Calculations on Sr$_{3}$PSb (Pmm2) with DFT-PBEsol yield a theoretical density of 3.456 g/cc, an average nearest-neighbor distance ⟨d$_{NN}$⟩ of 3.071 Å, a unit cell dimension a of 4.811 Å, a b of 5.581 Å, a cell length c of 7.437 Å and an average Sr-site bond length (first coordination sphere) of 3.378 Å.
Calculations on ordered Si$_{0.125}$Ge$_{0.875}$ (Pmm2) with DFT-r2SCAN yield a theoretical density of 4.962 g/cc, an average nearest-neighbor distance ⟨d$_{NN}$⟩ of 2.429 Å, a unit cell dimension a of 3.990 Å, a b of 7.978 Å, a cell length c of 5.642 Å and a mean distance between the silicon site and the 4 closest atoms of 2.411 Å.
Calculations on Li$_{2}$NbBiSe$_{6}$ (R$\bar{3}$) with DFT-PBEsol yield a theoretical density of 5.898 g/cc, an average nearest-neighbor distance ⟨d$_{NN}$⟩ of 2.596 Å, a unit cell dimension a of 6.326 Å, a cell length c of 19.24 Å and a mean distance between the selenium site and the 3 closest atoms of 2.643 Å.
Calculations on Pb$_{5}$GeS$_{4}$Se$_{2}$ (C2/m) with DFT-PBE yield a theoretical density of 7.182 g/cc, an average nearest-neighbor distance ⟨d$_{NN}$⟩ of 2.917 Å, a unit cell dimension a of 21.90 Å, a b of 4.238 Å, a cell length c of 7.364 Å and a β (conventional cell) of 109.3 °.
With DFT-r2SCAN, we obtain for Sc2TaNbO8 (Immm) a theoretical density of 5.702 g/cc, an average nearest-neighbor distance ⟨d$_{NN}$⟩ of 1.996 Å, a unit cell dimension a of 6.257 Å, a b of 6.670 Å, a cell length c of 6.862 Å and a mean distance between the scandium site and the 6 closest atoms of 2.108 Å.
With DFT-PBE, we obtain for Sc$_{3}$MnBC$_{3}$ (Cm) a theoretical density of 4.157 g/cc, an average nearest-neighbor distance ⟨d$_{NN}$⟩ of 1.894 Å, a unit cell dimension a of 13.00 Å, a b of 3.440 Å, a cell length c of 4.493 Å and a β (conventional cell) of 109.8 °.
With DFT-PBEsol, we obtain for Rb$_{2}$WTlF$_{6}$ (Fm$\bar{3}$m) a theoretical density of 5.575 g/cc, an average nearest-neighbor distance ⟨d$_{NN}$⟩ of 2.338 Å, a unit cell dimension a of 9.291 Å and a mean distance between the tungsten site and the 6 closest atoms of 2.022 Å.
Calculations on SbVSe$_{4}$ (P3m1) with PBE+D3(BJ) yield a theoretical density of 5.948 g/cc, an average nearest-neighbor distance ⟨d$_{NN}$⟩ of 2.636 Å, a unit cell dimension a of 3.623 Å, a cell length c of 11.99 Å and a mean distance between the antimony site and the 6 closest atoms of 2.732 Å.
With DFT-PBE, we obtain for NaScZr$_{2}$O$_{6}$ (I$\bar{4}$2m) a theoretical density of 4.481 g/cc, an average nearest-neighbor distance ⟨d$_{NN}$⟩ of 2.164 Å, a unit cell dimension a of 5.566 Å, a cell length c of 8.288 Å and a mean distance between the zirconium site and the 6 closest atoms of 2.095 Å.
Calculations on InS (P6$_{3}$/mmc) (initial structure: NiAs type) with PBE+D3(BJ) yield a theoretical density of 5.533 g/cc, an average nearest-neighbor distance ⟨d$_{NN}$⟩ of 2.813 Å, a unit cell dimension a of 3.807 Å, a cell length c of 7.024 Å and a closest interatomic contact involving indium of 2.813 Å. When InS (orthorhombic, Pnnm) is measured, the density is 5.2 g/cm³ (298 K).
Calculations on rock-salt PbTe (ε$_{biax}$ = -0.5% in the (001) plane) with DFT-PBEsol yield a theoretical density of 8.393 g/cc, an average nearest-neighbor distance ⟨d$_{NN}$⟩ of 3.206 Å, a smallest first-neighbour distance of tellurium of 3.206 Å, a longest center-to-vertex distance in the Te coordination polyhedron of 3.223 Å and a lattice strain Δd/d$_{0}$ of the (001) planes of 0.038 %. Measurements on unstrained PbTe (Fm-3m) find a density of 8.2379 g/cm³ (single crystal, 303.2 K).
With DFT-r2SCAN, we obtain for Sr2InVO6 (P4/mmm) a theoretical density of 5.638 g/cc, an average nearest-neighbor distance ⟨d$_{NN}$⟩ of 2.100 Å, a unit cell dimension a of 4.014 Å, a cell length c of 7.989 Å and a mean distance between the strontium site and the 12 closest atoms of 2.837 Å.
Calculations on WReSTe$_{3}$ (P3m1) with r²SCAN+rVV10 yield a theoretical density of 9.094 g/cc, an average nearest-neighbor distance ⟨d$_{NN}$⟩ of 2.612 Å, a unit cell dimension a of 3.504 Å, a cell length c of 13.48 Å and a mean distance between the tungsten site and the 6 closest atoms of 2.720 Å.
With DFT-PBEsol, we obtain for NaTi2CAs (P4mm) a theoretical density of 3.588 g/cc, an average nearest-neighbor distance ⟨d$_{NN}$⟩ of 2.254 Å, a unit cell dimension a of 4.034 Å, a cell length c of 5.850 Å and a mean distance between the arsenic site and the 4 closest atoms of 2.550 Å.
With DFT-PBE, we obtain for MnNiO$_{2}$ (P3m1) a theoretical density of 6.029 g/cc, an average nearest-neighbor distance ⟨d$_{NN}$⟩ of 2.136 Å, a unit cell dimension a of 3.093 Å, a cell length c of 14.52 Å and a mean distance between the manganese site and the 6 closest atoms of 2.168 Å.
Calculations on ZrNi$_{2}$ (Fd$\bar{3}$m) with DFT-PBEsol yield a theoretical density of 8.537 g/cc, an average nearest-neighbor distance ⟨d$_{NN}$⟩ of 2.570 Å, a unit cell dimension a of 6.873 Å and a mean distance between the zirconium site and the 16 closest atoms of 2.881 Å. As measured, it has a = 6.925 Å (diffraction).
With DFT-PBEsol, we obtain for RuIrNi (I4mm) a theoretical density of 15.32 g/cc, an average nearest-neighbor distance ⟨d$_{NN}$⟩ of 2.585 Å, a unit cell dimension a of 2.664 Å and a mean distance between the iridium site and the 12 closest atoms of 2.631 Å.
With DFT-PBEsol, we obtain for Li2SbBiO6 (R3) a theoretical density of 6.136 g/cc, an average nearest-neighbor distance ⟨d$_{NN}$⟩ of 2.032 Å, a unit cell dimension a of 5.349 Å, a cell length c of 14.44 Å and a mean distance between the antimony site and the 6 closest atoms of 2.012 Å.
With r²SCAN+D3(BJ), we obtain for MgSnO2 (P4mm) a theoretical density of 4.204 g/cc and an average nearest-neighbor distance ⟨d$_{NN}$⟩ of 2.036 Å.
With DFT-PBE, we obtain for ZnFe$_{2}$Se$_{4}$ (Fd$\bar{3}$m) a theoretical density of 6.102 g/cc, an average nearest-neighbor distance ⟨d$_{NN}$⟩ of 2.429 Å, a unit cell dimension a of 10.24 Å and a mean distance between the iron site and the 6 closest atoms of 2.423 Å.
Calculations on Ni (Fm-3m) (-1.5% uniaxial strain along [110]) with DFT-PBEsol yield a theoretical density of 9.440 g/cc, an average nearest-neighbor distance ⟨d$_{NN}$⟩ of 2.413 Å, a smallest first-neighbour distance of nickel of 2.413 Å, a longest center-to-vertex distance in the Ni coordination polyhedron of 2.451 Å and an avg. transverse strain ε$_{T}$ of 0.420 %. Measurements on unstrained Ni (Fm-3m) find a density of 8.902 g/cm³ (at STP).
With DFT-PBEsol, we obtain for In$_{3}$PAsSb (Cm) a theoretical density of 5.426 g/cc, an average nearest-neighbor distance ⟨d$_{NN}$⟩ of 2.610 Å, a unit cell dimension a of 14.45 Å, a b of 4.354 Å, a cell length c of 6.154 Å and a β (conventional cell) of 115.2 °.
Calculations on ordered WSe$_{1.5}$Te$_{0.5}$ (Pmn2$_{1}$) with PBE+D3(BJ) yield a theoretical density of 9.625 g/cc, an average nearest-neighbor distance ⟨d$_{NN}$⟩ of 2.568 Å, a unit cell dimension a of 3.333 Å, a b of 13.16 Å, a cell length c of 5.760 Å and a mean distance between the tungsten site and the 6 closest atoms of 2.584 Å.
With DFT-PBE, we obtain for ordered Mg$_{0.5}$Zn$_{0.5}$O (P$\bar{1}$) a theoretical density of 5.106 g/cc, an average nearest-neighbor distance ⟨d$_{NN}$⟩ of 2.132 Å, a unit cell dimension a of 5.262 Å, a b of 6.065 Å and a cell length c of 6.071 Å.